DFT results

crystal & symmetry & case & method & remark & result & expt. \\
\hline
ZrMoIr6 & P4/mmm & - & r2SCAN & - & electron-phonon resistivity at 300 K 9.7 micro-ohm cm & - \\
rhombohedral MoNb2HfO6 & R3, rhombohedral & - & PBEsol & without LO-TO splitting & highest phonon wavenumber at q = 0 (without LO–TO splitting) 616 cm^-1 & - \\
monoclinic Cd2Hg2Se3Te & Pm, monoclinic & -0.75% biaxial strain in the (100) plane & PBEsol & - & strain energy E_s 0.837 meV per atom; average in-plane normal stress (+ tensile, − compressive) -0.600 GPa & - \\
trigonal Al3Ga5TeSe7 & P3m1, trigonal & -0.75% biaxial strain in the (0001) plane & vdW-DF-cx & - & calculated direct band gap 0.563 eV & - \\
LaMoO4 & C2/c & - & HSE06 & - & heat of formation -2.71 eV per atom & - \\
tetragonal IrRuCaSi2 & I-4m2, tetragonal & - & PBEsol & - & heat of formation -0.87 eV per atom & - \\
trigonal ZnCd3Se3Te & P3m1, trigonal & - & LDA & - & heat of formation -0.50 eV per atom & - \\
trigonal ZrTiSeTe3 & P3m1, trigonal & - & rVV10 & - & elastic modulus C44 5.38 GPa; isotropic Poisson ratio (VRH) 0.325 & - \\
monoclinic PtSn2S4Se2 & C2/m, monoclinic & +0.5% biaxial strain in the (100) plane & PET-OMat-S+D3(BJ) (machine-learned potential) & - & cell volume per atom 22.0 A^3/atom & - \\
B-V2O5 & C2/c, monoclinic & - & PET-MAD-S 1.6+D3(BJ) (machine-learned potential) & - & cell volume per atom 10.1 A^3/atom & V2O5 (Pmmn): volume 12.65 Å³/atom (diffraction) \\
tetragonal ZnBeS2 & I-42d, tetragonal & - & r2SCAN & without LO-TO splitting & highest phonon wavenumber at q = 0 (without LO–TO splitting) 557 cm^-1 & - \\
rhombohedral Al5P2AsSb2 & R3m, rhombohedral & - & PET-MAD-S 1.6 (machine-learned potential) & without LO-TO splitting & highest phonon wavenumber at q = 0 (without LO–TO splitting) 434 cm^-1 & - \\
rhombohedral Ca2Sr6N4Se & R3m, rhombohedral & - & HSE06 & - & calculated energy gap 0.72 eV & - \\
rhombohedral Al4HgAs4Se & R3m, rhombohedral & - & PBEsol & - & softest optical mode frequency at q = 0 (negative if unstable) 24.22 cm^-1 & - \\
hexagonal Zn2Mo2C & P63/mmc, hexagonal & - & BEEF-vdW & - & N(E) within ~0.2 eV of E_F 0.803 states/eV per atom & - \\
rhombohedral CaSrPBr & R3m, rhombohedral & on the lattice of SrCaAsBr & HSE06 & - & calculated direct band gap 2.505 eV & - \\
monoclinic RuOsMg2O8 & P2, monoclinic & - & MACE-MPA-0 (machine-learned potential) & - & heat of formation -1.66 eV per atom & - \\
cubic Sc4NO3 & Pm-3m, cubic & - & r2SCAN & - & heat of formation -2.96 eV per atom & - \\
rhombohedral GaZnAgSr & R3m, rhombohedral & - & HSE06 & - & calculated energy gap 0.00 eV & - \\
Rh3AsP & I212121 & +1.6% biaxial strain in the (100) plane & r2SCAN & - & softest optical mode frequency at q = 0 (negative if unstable) -64.94 cm^-1 & - \\
cubic RhW3 & Pm-3m, cubic & - & AM05 & - & N(E) within ~0.2 eV of E_F 0.958 states/eV per atom; average band velocity magnitude at E_F 5.981 10⁵ m/s; VRH shear modulus G 97.59 GPa; Young's modulus (Voigt–Reuss–Hill average) 266.0 GPa; elastic modulus C11 388.9 GPa; elastic modulus C12 290.4 GPa & - \\
tetragonal Cu2LuLaO2Te2 & P4mm, tetragonal & - & r2SCAN & - & hole effective mass (harmonic mean over directions) 0.425 m_0; VRH shear modulus G 13.53 GPa; Young's modulus (Voigt–Reuss–Hill average) 38.40 GPa; elastic modulus C11 159.9 GPa; elastic modulus C12 43.73 GPa & - \\
cubic TiS2 & Fd-3m, cubic & - & GFN1-xTB (tight binding) & without LO-TO splitting & highest phonon wavenumber at q = 0 (without LO–TO splitting) 334 cm^-1 & - \\
monoclinic BiScO3 & Cc, monoclinic & -1.5% biaxial strain in the (100) plane & PBEsol & - & a-axis lattice constant 9.891 angstrom; unit-cell edge length b 5.695 angstrom; c 9.858 angstrom; density 7.594 g cm⁻³; avg. NN distance r_NN 2.096 angstrom; shortest Bi nearest-neighbour distance 2.184 angstrom & - \\
InAl4NAs4 & R3m & - & GFN1-xTB (tight binding) & - & cell volume per atom 20.7 A^3/atom & - \\
tetragonal Au2SbCuIn2 & P-4m2, tetragonal & - & HSE06 & without LO-TO splitting & highest phonon wavenumber at q = 0 (without LO–TO splitting) 151 cm^-1 & - \\
orthorhombic ZnCs2Cl3F2 & Amm2, orthorhombic & - & PBEsol & - & N(E) within ~0.4 eV of E_F 1.039 states/eV per atom; Γ-point frequency of the computational cell's topmost phonon branch 395.9 cm^-1 & - \\
rhombohedral Ti2Ge3C5 & R3m, rhombohedral & - & r2SCAN & - & cell volume per atom 12.4 A^3/atom & - \\
rhombohedral ZnPdBaSi & R3m, rhombohedral & - & PET-OMAD-S (machine-learned potential) & - & cell volume per atom 22.8 A^3/atom & - \\
rhombohedral Al2SeS & R3m, rhombohedral & - & rev-vdW-DF2 & - & heat of formation -0.88 eV per atom & - \\
trigonal Al5InAs3Sb3 & P3m1, trigonal & -1% biaxial strain in the (11-20) plane & PET-OMAD-S (machine-learned potential) & - & softest optical mode frequency at q = 0 (negative if unstable) 31.05 cm^-1 & - \\
rhombohedral Ga4In3As7 & R3m, rhombohedral & - & r2SCAN & - & a-axis lattice constant 4.141 angstrom; c 71.26 angstrom; density 5.403 g cm⁻³; avg. NN distance r_NN 2.492 angstrom & - \\